| Formula | Symmetry | System | Theory | Remark | Result | measured |
|---|---|---|---|---|---|---|
| Cu₃CsS₂ | P3̄m1 | As_S, 1 in 12 | r²SCAN | - | a 5.276 Å; lattice constant c 6.844 Å; mean distance between the dopant and its 3 nearest neighbours 2.282 Å; relative variation of the volume per atom 0.727 % | - |
| Ca₂SrO₃(101̄0) surface | P3̄m1 | 12.0 Å film | r²SCAN | - | ionization potential (IP) 2.89 eV | - |
| TiZrN | Pmmn | C_N, 1 in 8 | LDA | - | density of states within about 0.4 eV of the Fermi energy 0.707 states/eV per atom | - |
| CoIr₂Sc₃ | P3̄m1 | neutral V_Ir (site 2 of 3), 36-atom cell | PBEsol | - | density of states within about 0.4 eV of the Fermi energy 0.424 states/eV per atom; total magnetic moment per cell 0.000 μ_B; largest atomic spin magnetic moment 0.000 μ_B | - |
| Au₂Pt | I4/mmm | Ni_Pt, 1 in 9 | PBEsol | - | ΔE_sub 0.15 eV | - |
| L12 Rh₃V | - | Ce_V, 1 in 8 | TASK | - | density of states within about 0.4 eV of the Fermi energy 0.695 states/eV per atom | - |
| SnCuAg₂Se₄(100) surface | I4̄2m | 5.7 Å film | LDA | - | density of states within about 0.2 eV of the Fermi energy 0.560 states/eV per atom | - |
| CoB (cobalt monoboride) | Pnma | - | r2SCAN+rVV10 | - | atomic volume 7.5 Å³/atom | volume = 7.86 Å³/atom (diffraction) |
| In₄Pd₅Sc | P4/mmm | neutral Oᵢ, 40-atom cell | PBEsol | - | density of states within about 0.4 eV of the Fermi energy 0.385 states/eV per atom | - |
| ordered Rb₀.₈K₀.₂F(100) surface | I4/m | 8.8 Å film | r²SCAN | - | ionization potential (IP) 5.84 eV | - |
| Al₂Nb₃C | P4₁32 | Ag_Nb, 1 in 12 | r²SCAN | - | a 7.100 Å; mean distance between the dopant and its 2 nearest neighbours 2.304 Å; relative variation of the volume per atom 0.227 % | - |
| rhombohedral perovskite potassium metaniobate | - | Sc_Nb, 1 in 7 | r2SCAN-L | doubtful | total magnetic moment per cell 2 μ_B | - |